{"compound": "LaCoGe3", "space_group": "#107", "method": "LAK", "net moment [μB per atom]": 0.00}
{"compound": "cobalt(II) tantalate", "space_group": "#136", "method": "PBE", "remark": "in its own antiferromagnetic order", "net moment [μB per atom]": 0.00}
{"compound": "MgNi3C", "space_group": "Pm-3m", "method": "vdW-DF3-opt2", "net moment [μB per atom]": 0.00}
{"compound": "hcp cobalt metal", "space_group": "#194", "method": "rVV10", "net moment [μB per atom]": 1.58, "experimental value": "saturation moment per atom 1.72 μB (extrapolated to 0 K)"}
{"compound": "monoclinic potassium ytterbium double tungstate", "method": "PBE", "net moment [μB per atom]": 0.08}
{"compound": "C16 Zr2Ni", "space_group": "#140", "method": "MS2", "net moment [μB per atom]": 0.00}
{"compound": "infinite-layer LaNiO2", "method": "HSE06", "remark": "in its own antiferromagnetic order", "net moment [μB per atom]": 0.00}
{"compound": "Co2Al5", "space_group": "P63/mmc", "method": "rev-vdW-DF2", "net moment [μB per atom]": 0.00}
{"compound": "cobalt monoboride", "space_group": "#62", "method": "LDA", "net moment [μB per atom]": 0.00}
{"compound": "C14 HfMn2", "space_group": "P63/mmc", "method": "SCAN", "net moment [μB per atom]": 0.06}
{"compound": "inverse spinel CuFe2O4", "space_group": "Imma", "method": "HSE06+D3", "remark": "D3 may have made this false", "net moment [μB per atom]": 0.14, "experimental value": "CuFe2O4 (inverse spinel, Fd-3m): saturation moment per atom 0.186 μB"}
{"compound": "thulium nickel borocarbide", "space_group": "#139", "method": "revTPSS", "remark": "4f moments left out", "net moment [μB per atom]": 0.00}
{"compound": "orthorhombic LuFeO3", "space_group": "#62", "method": "r2SCAN+D4", "remark": "in its own antiferromagnetic order", "net moment [μB per atom]": 0.00, "experimental value": "saturation moment per atom 0.0108 μB (orthoferrite, in a saturating field, weak ferromagnetic moment of canted antiferromagnet)"}
{"compound": "orthopyroxene manganese metagermanate", "method": "r2SCAN+U", "remark": "in its own antiferromagnetic order", "net moment [μB per atom]": 0.00}
{"compound": "AuCu3-type uranium trialuminide", "method": "revTPSS", "remark": "in its own antiferromagnetic order", "net moment [μB per atom]": 0.00}
{"compound": "delafossite copper(I) ferrite", "method": "vdW-DF2", "remark": "in its own antiferromagnetic order", "net moment [μB per atom]": 0.00, "experimental value": "saturation moment per atom 1.25 μB (delafossite, rhombohedral, powder, in a saturating field, 8 K, pulsed-field magnetization)"}